DFT results

the titanium selenide Ti3Se4 (C2/m, no. 12) (uniaxial strain ε = +1.5% along [001]) was studied in hybrid DFT (HSE06) (remark: doubtful: the run may have ended in a false, metastable or unconverged electronic or spin state), where its net magnetic moment μ equals 0.0 μB per atom.

gamma-WO3 (+4.5% shear, axes [010] and [001]) was studied in GW (G0W0 from r2SCAN), where its theoretical bandgap energy equals 2.7 eV. Experimentally, unstrained WO3 (P21/c) has a band gap of 2.6 eV (bulk).

the vanadium titanium carbide VTi5C6 (C2/m, no. 12) was studied in GFN1-xTB (tight binding), where its volume equals 9 Å³ per atom.

Within mBJ, Al4PAsSb2 (Cm, no. 8) (uniaxial strain ε = +1.5% along [001]) (remark: doubtful) is found to have a hole effective mass mh* harmonically averaged over directions of 0.289 m_e.

Within PET-MAD-S 1.6 (machine-learned potential), Ag2InAlS2TeSe (P1, no. 1) is found to have a B0 of 51 GPa.

Within rSCAN, SnPbGe3Si (Cc) (remark: doubtful: it includes the strain energy of another functional's geometry) is found to have a ΔHf of 0.2 eV atom⁻¹.

Sc5AsS4 (Immm, no. 71) was studied in r2SCAN+SOC, where its ΔHf equals -2.0 eV atom⁻¹.

Within DFT (LDA), C16H8F4I2N2O2 (P-1, no. 2) is found to have an electron band mass of 1.61 m_e.

Within HSE06+D3(BJ), Zr5S4Se6 (P3m1) is found to have a theoretical bandgap energy of 1.0 eV.

Within DFT-PBEsol, ScCd2Zn intermetallic (Fm-3m, no. 225) (at the lattice parameters of ScAu2Zn) is found to have a B0 of 123 GPa.

Within PBEsol+DMFT, the nickel titanium oxide NiTiO3 (R3, no. 146) is found to have a maximum dynamically screened moment of a d shell in the paramagnetic state of 1.854 Bohr magnetons and a largest equal-time local magnetic moment of any d shell of 1.898 Bohr magnetons.

La10Ag8ZnAu (I4/mmm) was studied in r2SCAN+SOC, where its electronic density of states near the Fermi level (within about 0.4 eV) equals 0.962 states/eV per atom.

the rubidium lithium sulfide RbLi3S2 (C2/m, no. 12) ((100) plane strained biaxially by +1.5%) was studied in hybrid DFT (HSE06), where its theoretical bandgap energy equals 4.1 eV.

LaB4C4 (P-6m2, no. 187) was studied in PBEsol+D3(BJ), where its ΔHf equals 0.0 eV atom⁻¹.

Within DFT (r2SCAN), Li4Ba2SrCaP4 (C2/m, no. 12) (uniaxial strain ε = +0.75% along [100]) is found to have a volume of 23 Å³ per atom.

Within PBEsol+U, the lanthanum palladium boride LaPd3B (Pm-3m, no. 221) is found to have a volume of 16 Å³ per atom. Experiment gives LaPd3B (Pm-3m) a volume of 15.13 Å³/atom (diffraction).

Within DFT-PBEsol, AlGa3P2As2 (R3m) is found to have a theoretical bandgap energy of 1.0 eV.

Within hybrid DFT (HSE06), Mg3HfRh8 intermetallic (P3m1, no. 156) (remark: doubtful: it includes the strain energy of another functional's geometry) is found to have a ΔHf of -0.5 eV atom⁻¹.

Within DFT (r2SCAN), Sn3GeO8 (Immm) (-2.4% biaxial strain in the (001) plane, other dimensions held) is found to have an E_onset (α = 10 μm⁻¹) of 4.591 eV, a reflectance (589 nm) of 10.73 %, a refractive index at 589 nm of 1.975, an optical extinction coefficient at a wavelength of 589 nm of 0.000, a refractive index at 193 nm of 2.196 and an optical extinction coefficient at a wavelength of 193 nm of 0.309.

Within DFT (r2SCAN), RuCoPtAl intermetallic (F-43m, no. 216) is found to have a theoretical bandgap energy of 0.0 eV.

Within DFT (r2SCAN), orthorhombic Ti3Sn is found to have a volume of 18 Å³ per atom.

Within DFT-PBEsol, ZrCd2 intermetallic (I41/amd, no. 141) is found to have an electronic density of states near the Fermi level (within about 0.4 eV) of 0.870 states/eV per atom.

the magnesium copper oxide Mg3CuO4 (R-3m, no. 166) was studied in DFT (r2SCAN), where its density ρ equals 4.482 g/cm3, its nearest-neighbor distance averaged over all atoms equals 2.092 angstrom, its unit-cell parameter a equals 2.975 angstrom, its cell parameter along the c axis equals 58.15 angstrom and its mean distance d_avg of the 6 nearest atoms from the Cu site equals 2.126 angstrom.

LiCu2AgZrSe4 (P-42m) (+1.5% shear strain between [001] and [100]) was studied in DFT-PBEsol, where its strain energy equals 0.224 meV atom⁻¹ and its shearing stress equals 0.214 GPa.

Within DFT (r2SCAN), Au2Ag2Ga intermetallic (P4/mbm, no. 127) (uniaxial strain ε = -2% along [110]) is found to have a unit-cell parameter a of 6.674 angstrom, a cell parameter along the c axis of 4.163 angstrom, a density ρ of 12.17 g/cm3, a nearest-neighbor distance averaged over all atoms of 2.640 angstrom, a shortest bond length from Au to its first coordination sphere of 2.531 angstrom and a maximum distance from Au to its first-shell neighbors of 2.908 angstrom.

Cd4HgZnTe6 (P3m1) (+3% uniaxial strain along [0001]) was studied in DFT (r2SCAN), where its theoretical bandgap energy equals 0.6 eV.

Sr4ZnCdSi4O2S12 (P-4, no. 81) (uniaxial strain ∥ [100]: +3%, transverse dimensions constant) was studied in DFT-PBEsol (remark: doubtful), where its hole effective mass mh* harmonically averaged over directions equals 1.330 m_e.

the scandium gold tin sulfide ScAuSnS3 (Cmcm, no. 63) was studied in PET-OMat-S (machine-learned potential) (remark: without LO-TO splitting), where its highest Γ-point phonon frequency equals 339 1/cm.

Within DFT (r2SCAN), NbNi5 intermetallic (F-43m, no. 216) (at p = 1.5 GPa) is found to have a theoretical bandgap energy of 0.0 eV.

Within hybrid DFT (HSE06), the chromium platinum gold phosphide CrPt4AuP (P4/mmm, no. 123) is found to have an electronic density of states near the Fermi level (within about 0.2 eV) of 0.369 states/eV per atom, a spin polarization ratio near the Fermi energy of 58.02 % and a largest local magnetic moment (spin contribution) of 3.908 Bohr magnetons.

Within SCAN+rVV10, Co4Ni3Cu (P2/m) is found to have an electronic density of states near the Fermi level (within about 0.2 eV) of 0.732 states/eV per atom, a spin polarization ratio near the Fermi energy of -61.46 % and a largest local magnetic moment (spin contribution) of 1.951 Bohr magnetons.

Within DFT-PBEsol, Ir7Ni3 intermetallic (C2/m, no. 12) ((001) plane strained biaxially by +2.25%) is found to have an electronic density of states near the Fermi level (within about 0.2 eV) of 1.598 states/eV per atom, a spin polarization ratio near the Fermi energy of 1.95 %, a largest local magnetic moment (spin contribution) of 0.302 Bohr magnetons, a strain energy of 22.63 meV atom⁻¹ and an average in-plane stress (tensile positive) of 12.15 GPa.